Computed values

| crystal | space group | system | method | remark | result | experiment |
|---|---|---|---|---|---|---|
| tetragonal Si2CGe | I-42d, #122 | - | MACE-MPA-0 (machine-learned potential) | - | bulk modulus B 115 GPa | - |
| fcc Au | - | - | PBE+D3(BJ) | - | DOS within ~0.4 eV of E_F 0.285 states/eV per atom | - |
| zinc-blende CdSe | F-43m, #216 | (110) facet, t_film = 10.8 Å | DFT (LDA) | doubtful: it includes the strain energy of another functional's geometry | surface formation energy 0.43 J m-2 | - |
| monoclinic SrBaF2I2 | P21/m, #11 | (010) facet, t_film = 9.1 Å | DFT (LDA) | doubtful: it includes the strain energy of another functional's geometry | surface formation energy 0.38 J m-2 | - |
| Ta3Mo3N4 | P4mm | (110) surface, 4.3 Å film | SevenNet-l3i5 (machine-learned potential) | - | surface formation energy 1.66 J m-2 | - |
| Cd3Hg3SSe5 | P3m1 | neutral S-on-Hg antisite (site 2 of 3), 36-atom cell | DFT-r2SCAN | - | calculated maximum bandgap in the neighbourhood of the Fermi energy 0.560 eV; calculated highest occupied to lowest unoccupied eigenvalue gap 0.560 eV | - |
| monoclinic ordered Ge0.5Si0.5O2 | C2/m, #12 | (100) facet, t_film = 4.4 Å | DFT-r2SCAN | - | surface formation energy 1.99 J m-2 | - |
| BC8 Ge | - | (110) facet, H-capped slab of thickness 5.0 Å | DFT-PBE | - | centre-to-centre vertical distance between the film's highest and lowest atoms other than hydrogen 4.773 angstrom; shortest distance between non-H atoms 2.434 angstrom | - |
| C40 VSi2 | - | (0001) facet, t_film = 6.3 Å | DFT-PBEsol | - | electron work function 4.21 eV | VSi2 (P6422): work function 4.63 eV (photoemission in ultrahigh vacuum) |
| tetragonal NbZrHfN3 | I4mm, #107 | - | r2SCAN+SOC | - | calculated E_g 0.00 eV | - |
| LiCuS | P42/mmc | - | DFT-PBEsol | - | V/N 13.9 Å3/atom | - |
| monoclinic Si3Ge2C7 | Cm, #8 | - | DFT-PBEsol | - | enthalpy of formation 0.57 eV/atom | - |
| triclinic Sn2Si4CGe5 | P1, #1 | - | DFT-r2SCAN | - | unit-cell parameter a 3.925 angstrom; b-axis length 6.796 angstrom; c 10.33 angstrom | - |
| tetragonal AgZr2 | I4/mmm, #139 | (001) facet, t_film = 6.1 Å | DFT-PBE | - | average distance from each atom to its closest neighbor 2.981 angstrom; z_max − z_min of the slab's atomic positions 3.776 angstrom; shortest nearest-neighbor distance 2.981 angstrom | - |
| Ti4ZnSiC2 | P-6m2 | neutral Ti vacancy (site 1 of 2), 32-atom cell, from the pure elements | RPBE | doubtful: it includes the strain energy of another functional's geometry | defect formation energy 5.12 eV | - |
| WZ InP | - | (10-10) facet, t_film = 14.4 Å | DFT-PBEsol | - | surface formation energy 0.61 J m-2 | InP (F-43m): surface energy 0.86 J/m² (single crystal, (110) face, indentation bend fracture) |